| Formula | Space group | Case | experiment | Theory | Volume per atom [Å³ per atom] |
|---|---|---|---|---|---|
| AgCuCdSnSe4 | I-4 | - | - | r²SCAN | 26.2 |
| ZrTe | P-6m2 | +1.6% biaxial strain in the (10-10) plane | unstrained ZrTe (P-6m2): volume 23.63 Å³/atom (diffraction) | r²SCAN | 24.7 |
| LaAuZn3 | I4mm | - | - | r²SCAN | 20.1 |
| ScNiSn | F-43m | - | ScNiSn (Pnma): volume 18.03 Å³/atom (diffraction) | PET-OMAD-S (machine-learned potential) | 18.8 |
| ordered TiSi0.5Ge0.5 | P2/m | - | - | r²SCAN+SOC | 15.2 |
| Sc6In2O | Fm-3m | - | - | r²SCAN | 20.1 |
| NbCu5 | Cmmm | - | - | MACE-MPA-0 (machine-learned potential) | 13.1 |
| Pd4CuSi3 | P4/mmm | - | - | r²SCAN+SOC | 13.7 |